Simulation summary

I2Br (C2), +1% axial strain in the [010] direction by r²SCAN+D3(BJ) -> lattice constant a 7.020 Å, lattice constant b 5.623 Å, c-axis lattice parameter 12.68 Å, crystallographic density D_x 4.540 g/cc, average nearest-neighbor distance ⟨d_NN⟩ 2.759 Å, minimum first-shell coordination distance d_min of Br 2.715 Å
CaGeTe2 (C2/m) by r²SCAN -> lattice constant a 7.570 Å, lattice constant b 4.371 Å, c-axis lattice parameter 7.665 Å, crystallographic density D_x 5.102 g/cc, average nearest-neighbor distance ⟨d_NN⟩ 3.072 Å, mean interatomic distance between tellurium and its 6 nearest neighbouring atoms 3.107 Å
B19 WIr, (100)-plane biaxial strain: -1.5% by r²SCAN -> lattice constant a 4.498 Å, lattice constant b 2.725 Å, c-axis lattice parameter 4.754 Å, crystallographic density D_x 21.43 g/cc, average nearest-neighbor distance ⟨d_NN⟩ 2.724 Å, minimum first-shell coordination distance d_min of Ir 2.724 Å [lab value: WIr (Pmma): a = 4.452, b = 2.76, c = 4.811 Å (diffraction, on the paper's own axes)]
AlBN2 (Pm), (100)-plane biaxial strain: +0.75% by r²SCAN+rVV10 -> lattice constant a 3.123 Å, lattice constant b 2.803 Å, c-axis lattice parameter 4.457 Å, crystallographic density D_x 2.871 g/cc, average nearest-neighbor distance ⟨d_NN⟩ 1.531 Å, minimum first-shell coordination distance d_min of N 1.368 Å
ScCuSSe (C2/m) by HSE06 -> lattice constant a 14.12 Å, lattice constant b 3.788 Å, c-axis lattice parameter 6.614 Å, crystallographic density D_x 4.579 g/cc, average nearest-neighbor distance ⟨d_NN⟩ 2.410 Å, lattice angle β of the conventional cell 115.9 °
Mg2Sb2O7 (C2/m) by r²SCAN -> lattice constant a 6.417 Å, lattice constant b 9.123 Å, c-axis lattice parameter 5.201 Å, crystallographic density D_x 4.475 g/cc, average nearest-neighbor distance ⟨d_NN⟩ 1.911 Å, lattice angle β of the conventional cell 99.98 °
ordered MgS0.25Se0.5Te0.25 (P-4m2), +0.8% axial strain in the [110] direction by r²SCAN -> lattice constant a 4.281 Å, c-axis lattice parameter 11.80 Å, crystallographic density D_x 3.184 g/cc, average nearest-neighbor distance ⟨d_NN⟩ 2.570 Å, minimum first-shell coordination distance d_min of Se 2.580 Å, distance from selenium to the furthest atom in its first coordination sphere 2.590 Å
Cs2SrPb2Se4 (C2/m), (001)-plane biaxial strain: -1% by r²SCAN -> lattice constant a 18.90 Å, lattice constant b 4.314 Å, c-axis lattice parameter 9.126 Å, crystallographic density D_x 5.456 g/cc, average nearest-neighbor distance ⟨d_NN⟩ 2.989 Å, minimum first-shell coordination distance d_min of Cs 3.589 Å
LT-TiPtGe by r²SCAN -> lattice constant a 5.950 Å, crystallographic density D_x 9.953 g/cc, average nearest-neighbor distance ⟨d_NN⟩ 2.576 Å, minimum first-shell coordination distance d_min of Pt 2.576 Å, distance from platinum to the furthest atom in its first coordination sphere 2.576 Å [lab value: a = 5.935 Å (powder, diffraction)]
ordered In0.5Al0.5N (R3m), (10-10)-plane biaxial strain: +3% by r²SCAN -> lattice constant a 3.275 Å, c-axis lattice parameter 16.92 Å, crystallographic density D_x 5.255 g/cc, average nearest-neighbor distance ⟨d_NN⟩ 1.970 Å, minimum first-shell coordination distance d_min of In 2.126 Å, distance from indium to the furthest atom in its first coordination sphere 2.234 Å
MgHg6Se5Te2 (R3m), (0001)-plane biaxial strain: -2.4% by r²SCAN -> lattice constant a 4.336 Å, c-axis lattice parameter 77.49 Å, crystallographic density D_x 7.415 g/cc, average nearest-neighbor distance ⟨d_NN⟩ 2.670 Å, minimum first-shell coordination distance d_min of Mg 2.559 Å, distance from magnesium to the furthest atom in its first coordination sphere 2.730 Å
ZnMoO4 (I41/a) by r²SCAN -> lattice constant a 4.789 Å, crystallographic density D_x 5.550 g/cc, average nearest-neighbor distance ⟨d_NN⟩ 1.827 Å, minimum first-shell coordination distance d_min of O 1.786 Å, distance from oxygen to the furthest atom in its first coordination sphere 1.786 Å [lab value: ZnMoO4 (P-1): density 4.34 g/cm³]